formula	space group	case	functional	remark	result	experimental value
Ga2SbAs	Pmn21	-	r2SCAN+rVV10	-	enthalpy of formation -0.29 eV/atom	-
K4MoPtF12	R-3m	-	PBE+U	-	magnetization M 0.11 μB/atom	-
monoclinic Sn$_2$GeSiO$_8$	Pm, #6	-	GGA-PBE	-	computed VBM–CBM gap 1.18 eV	-
hexagonal CuPt	P$\bar{6}$m2, #187	-	GGA-PBEsol	-	ab-plane ρ × λ 6.802 10⁻¹⁶ Ω m²; ρλ along the c-axis 12.66 10⁻¹⁶ Ω m²	-
orthorhombic HfWC	Pnma, #62	-	GGA-PBEsol	-	computed VBM–CBM gap 0.00 eV	-
cubic Mo$_6$RuNi	Pm$\bar{3}$, #200	-4.5% [001] uniaxial strain, lateral dimensions fixed	GGA-PBEsol	-	D(E) averaged from about 0.2 eV below to about 0.2 eV above E$_F$ 1.215 states/eV per atom; total energy per atom referenced to zero strain 53.53 meV atom⁻¹; uniaxial stress (+ tensile, − compressive) -27.48 GPa	-
Ni3Au3Sn2	R-3m	-0.75% biaxial strain in the (11-20) plane	PET-OMat-S (machine-learned potential)	-	volume per atom 16.6 Å³/atom	-
wurtzite boron phosphide	P6$_3$mc, #186	(0001) plane strained biaxially by -2%	GGA-PBE	without LO-TO splitting	top zone-centre optical mode 835 1/cm	unstrained BP (zinc blende, F-43m): highest zone-centre phonon = 794 cm⁻¹ (300 K, Raman scattering)
monoclinic In$_4$N$_3$Cl$_3$	Cm, #8	(001) plane strained biaxially by +0.5%	PET-MAD-S 1.6+D3(BJ) (machine-learned potential)	-	volume per atom 20.5 Å³/atom	-
orthorhombic AlB$_2$N$_3$	Cmc2$_1$, #36	-	optB88-vdW	-	electron effective mass m* 0.91 m₀	-
cubic BiSi$_3$	Im$\bar{3}$m, #229	under biaxial strain of +2% in the (001) plane, other dimensions fixed	SevenNet-0 (machine-learned potential)	-	total energy per atom referenced to zero strain 9.690 meV atom⁻¹; mean in-plane stress σ$_∥$ (positive = tensile) 3.608 GPa	-
fluorite calcium fluoride	-	using the CdF$_2$ cell parameters	GGA-PBE	-	lowest Γ-point phonon frequency excluding acoustic modes (imaginary reported as negative) 236.7 1/cm; average high-frequency dielectric constant 2.263; isotropically averaged refractive index n(λ → ∞) 1.504; birefringence (n$_e$ − n$_o$) 0.000	CaF2 (Fm-3m): size of the birefringence = 0.0025 (evaporated film, from columnar microstructure, optic axis normal to film); unstrained CaF2 (Fm-3m): electronic permittivity = 2.04, refractive index = 1.43 (mean index)
rhombohedral SnGeS$_2$	R$\bar{3}$m, #166	-	SevenNet-l3i5 (machine-learned potential)	without LO-TO splitting	top zone-centre optical mode 248 1/cm	-
trigonal InBPSb	P3m1, #156	-	GGA-PBE	-	computed VBM–CBM gap 0.00 eV	-
cubic Ca$_3$NAs	-	-	GLLB-SC	-	electron effective mass m* 0.33 m₀	-
monoclinic NiAg$_{11}$Sn$_3$Sb	Pm, #6	(100) plane strained biaxially by -2%	r²SCAN	-	first-shell Sb bond distance (max.) 3.440 Å; out-of-plane strain normal to (100) 3.204 %	-
AgMgAuSn	F-43m	at 1.5 GPa	GGA-PBEsol	-	D(E) averaged from about 0.2 eV below to about 0.2 eV above E$_F$ 0.300 states/eV per atom; average band velocity magnitude at E$_F$ 8.827 10⁵ m/s	-
orthorhombic tridymite (silica)	C222$_1$, #20	(001) plane strained biaxially by +2%	PET-OMAD-S (machine-learned potential)	-	volume per atom 16.0 Å³/atom	unstrained SiO2 (C2221): volume = 15.08 Å³/atom (diffraction)
monoclinic CoPd$_2$NiGe$_4$	Pm, #6	(001) plane strained biaxially by -1.5%	GGA-PBEsol	-	D(E) averaged from about 0.2 eV below to about 0.2 eV above E$_F$ 0.305 states/eV per atom; total energy per atom referenced to zero strain 4.714 meV atom⁻¹; mean in-plane stress σ$_∥$ (positive = tensile) -3.526 GPa	-
half-Heusler ZrCoBi	-	(110) plane strained biaxially by +3%	GLLB-SC	-	orientationally averaged effective hole mass (harmonic average) 0.353 m₀	-
tetragonal ZnPb$_3$O$_4$	P4mm, #99	ε_[100] = -0.5%, uniaxial	revPBE+D3(BJ)	-	orientationally averaged effective hole mass (harmonic average) 2.429 m₀; total energy per atom referenced to zero strain -0.026 meV atom⁻¹; uniaxial stress (+ tensile, − compressive) 0.057 GPa	-
monoclinic LiNbO$_2$S	Cc, #9	-	r²SCAN	-	electron effective mass m* 0.66 m₀	-
Cd4S2TeSe	Pmm2	Pm order with 62% unlike pairs	r²SCAN	-	ρ$_{calc}$ 5.237 g/cm³; average nearest-neighbour interatomic distance 2.612 Å	-
TiPtSi	F-43m	-	PET-OMat-S (machine-learned potential)	-	isotropic shear modulus μ (Hill approximation) 70.97 GPa; E$_{VRH}$ 185.9 GPa; elastic modulus C$_{11}$ 230.7 GPa; elastic modulus C$_{12}$ 129.2 GPa; elastic modulus C$_{44}$ 88.83 GPa; Hill-averaged Poisson ratio 0.310	-
monoclinic H$_4$MgZnO$_4$	C2/m, #12	-	PBE+D3(BJ)	-	unit-cell edge length a 10.69 Å; b-axis length 3.185 Å; lattice parameter c 5.520 Å; ρ$_{calc}$ 3.249 g/cm³; average nearest-neighbour interatomic distance 1.197 Å; β (conventional cell) 120.9 degrees	-
trigonal PtS$_2$ (platinum disulfide)	P$\bar{3}$m1, #164	-	PBE+D3(BJ)	-	unit-cell edge length a 3.584 Å; lattice parameter c 4.658 Å; ρ$_{calc}$ 8.309 g/cm³; average nearest-neighbour interatomic distance 2.395 Å; distance from platinum to the closest atom in its first coordination shell 2.395 Å; first-shell Pt bond distance (max.) 2.395 Å	a = 3.542, c = 5.043 Å (CdI2 type, single crystal), density = 7.66 g/cm³ (298 K)
rock salt rubidium chloride	Fm$\bar{3}$m, #225	-	GGA-PBEsol	-	volume per atom 35.0 Å³/atom	volume = 35.60 Å³/atom (diffraction)
trigonal Ag$_3$In	P$\bar{3}$m1, #164	under biaxial strain of +2.4% in the (0001) plane, other dimensions fixed	WC	-	D(E) averaged from about 0.2 eV below to about 0.2 eV above E$_F$ 0.288 states/eV per atom	-
trigonal Mg$_2$Pb$_4$S$_5$Se	P3m1, #156	-	GGA-PBE	-	volume per atom 31.7 Å³/atom	-
rhombohedral LiLa$_2$FeO$_6$	R$\bar{3}$, #148	under biaxial strain of +2.4% in the (0001) plane, other dimensions fixed	r²SCAN	-	electron effective mass m* 1.66 m₀	-
orthorhombic Ga$_3$AlN$_3$As	Amm2, #38	-	MACE-MPA-0 (machine-learned potential)	-	enthalpy of formation -0.35 eV/atom	-
tetragonal CaPb$_2$Sn$_3$O$_9$	P4mm, #99	-	MACE-MPA-0+D3(BJ) (machine-learned potential)	-	lowest Γ-point phonon frequency excluding acoustic modes (imaginary reported as negative) -66.18 1/cm	-